DFT results

Ruddlesden-Popper strontium orthotitanate | r2SCAN meta-GGA | heat of formation -3.35 eV per atom; vs measured: formation enthalpy = -2288 kJ/mol (298 K, Kubaschewski's thermochemical tables)
α-quartz-type iron phosphate | r²SCAN+U | heat of formation -2.18 eV per atom; vs measured: formation enthalpy = -1267 kJ/mol (α, 298 K)
Hf3Zn5 (Cmcm) | r²SCAN+rVV10 | heat of formation -0.25 eV per atom
SmCuAl (P-62m) | r2SCAN meta-GGA | heat of formation -0.45 eV per atom
CdAlBiTe (R3m) | r²SCAN+rVV10 | heat of formation -0.25 eV per atom
SrCu9Zn2 (I4_1/amd) | DFT (PBEsol) | heat of formation -0.05 eV per atom
Bi2Ru2O7 (bismuth ruthenate) (Fd-3m) | r2SCAN meta-GGA | heat of formation -1.23 eV per atom
CuGa3As2Te2 (P-4m2) | r²SCAN+rVV10 | heat of formation -0.36 eV per atom
CaMn2SnO6 (R3) | r²SCAN+U | heat of formation -2.26 eV per atom
Li7TaO6 (R3) | r2SCAN meta-GGA | heat of formation -2.38 eV per atom
Zr3ON (R-3) | r2SCAN meta-GGA | heat of formation -1.95 eV per atom
SrNi2As2 (I4/mmm) | r2SCAN meta-GGA | heat of formation -0.73 eV per atom